Simulation summary

monoclinic LaIn7Se20 (space group #8)
functional: hybrid DFT (HSE06)
calculated direct gap Eg^dir: 1.51 eV
calculated SOC-corrected band gap: 1.43 eV

orthorhombic Na2Zn3 (001) (space group #71)
functional: DFT (r2SCAN)
γ_surf: 0.33 J/m2

trigonal BaCu2SnS4 (space group #152)
functional: r²SCANh
cell volume per atom: 23.2 Å3/atom

triclinic Cu8Os(BC2N2)(BC4N4)7(CN)N (space group #1)
functional: hybrid DFT (HSE06)
calculated E_gap: 1.55 eV

Mg3CdSe4 (space group P-43m)
functional: r²SCAN+rVV10
density: 3.91 g cm⁻³
energy relative to competing phases: 19 meV atom⁻¹
cohesive energy (E_coh): 3.47 eV per atom

tetragonal SmZn2Ga2 (space group #139)
functional: DFT (r2SCAN)
compression modulus: 87 GPa

beta-Mn2GeO4
functional: DFT (r2SCAN)
largest local moment: 4.18 Bohr magnetons
saturation magnetization: 0.00 T
energy of the lowest non-ferromagnetic order relative to the ferromagnetic state: -75 meV per magnetic atom

BSe (space group C2/m), (20-1) surface
functional: r²SCAN+rVV10
VBM depth below vacuum: 5.55 eV

rhombohedral LaCuO3 (space group #167)
functional: r²SCAN+rVV10
elongation of the Wulff polyhedron: 1
flatness of the Wulff polyhedron: 1.004
fraction of the Wulff shape covered by the predominant {hkl} family: 45 %
Wulff-averaged surface energy: 1.48 J/m2
E_f of a 5 nm nanoparticle: -2.203 eV per atom
equilibrium morphology sphericity: 0.92

monoclinic Nb5Se2S2 (001) (space group #12)
functional: DFT (r2SCAN)
remark: on (001), next to Nb
energy barrier for H2 dissociation from the molecularly adsorbed state (r²SCAN): 0.44 eV
activation barrier Ea for dissociative adsorption of H2(g) calculated with the r2SCAN functional: 0.11 eV
adsorption energy ΔE_ads of H2 dissociated into neighboring fragments, calculated with r2SCAN: -0.03 eV
H2 dissociation TS energy (r2SCAN): 0.11 eV

Hg3(BO3)2 (space group R-3c)
functional: r²SCAN+rVV10
cell volume per atom: 13.3 Å3/atom
experimental value: volume = 13.55 Å³/atom (293 K, diffraction)

tetragonal Sr2GaNbO6 (space group #87)
functional: r²SCAN+rVV10
enthalpy of formation: -3.05 eV per atom

triclinic Au(SO3)Cl (space group #2)
functional: r²SCAN+rVV10
density: 5.10 g cm⁻³
energy relative to competing phases: 171 meV atom⁻¹
cohesive energy (E_coh): 3.50 eV per atom

trigonal Ti3NiZn2 (space group #164)
functional: r²SCAN+rVV10
total magnetic moment per atom: 0.39 Bohr magnetons per atom

tetragonal ZrCo2Si2 (space group #139)
functional: DFT (r2SCAN)
compression modulus: 200 GPa

orthorhombic Tm3ZnN (space group #62)
functional: DFT (r2SCAN)
cell volume per atom: 19.8 Å3/atom